With r2SCAN+rVV10, we obtain for orthorhombic BaFeCu$_{5}$As$_{2}$ [#25] a maximum local magnetic moment of 2.87 Bohr magnetons, a magnetic polarization J of 0.00 T, an absolute value of the spin polarization at E$_{F}$ of 0.0 % and an energy by which FM order is favored over the best competing order of -60 meV per magnetic atom.
Calculations on SrZrN2 [R-3m] with r2SCAN+rVV10 yield an E$_{f}$ of -1.64 eV atom⁻¹.
Calculations on cubic LuRu [#221] with r2SCAN yield a cell volume per atom of 18.2 Å3/atom. Experiment gives it a volume of 18.45 Å³/atom (diffraction).
Calculations on ScFeSi [Pnma] (no spin) with r2SCAN yield a cell volume per atom of 14.5 Å3/atom.
Calculations on rhombohedral NaNbN$_{2}$ [#166] with PBE yield a net magnetization of 0.00 μ_B/atom.
Calculations on orthorhombic K$_{2}$PdSe$_{2}$ [#71] with HSEsol yield a net magnetization of 0.00 μ_B/atom.
With r2SCAN, we obtain for rhombohedral MnFe$_{2}$VO$_{6}$ [#146] a net magnetization of 0.10 μ_B/atom.
With r2SCAN, we obtain for CsAgCl2 [Cmcm] an ion-clamped dielectric constant (r²SCAN) of 3.18.
Calculations on monoclinic Te$_{2}$S [#5] with derived from diffusion Monte Carlo on cohesion (with LDA's fixed nodes, against r2SCAN+rVV10) yield a reduction in cohesive energy by diffusion Monte Carlo of 0.25 eV atom⁻¹.
Calculations on monoclinic MnCrO$_{3}$(OH) [#6] with r2SCAN+U yield a D$_{calc}$ of 4.83 g/cm³ and a decomposition energy ΔE$_{d}$ (compound minus competing phases) of 16 meV/atom.
Calculations on hexagonal Mn$_{4}$Ni$_{3}$Cu$_{3}$Si$_{2}$ [#187] with r2SCAN yield a cell volume per atom of 12.4 Å3/atom.
With r2SCAN+rVV10, we obtain for B4Se3S3I2 [P63/m] (no spin) a D$_{calc}$ of 3.30 g/cm³ and an atomisation energy per atom of 4.03 eV atom⁻¹.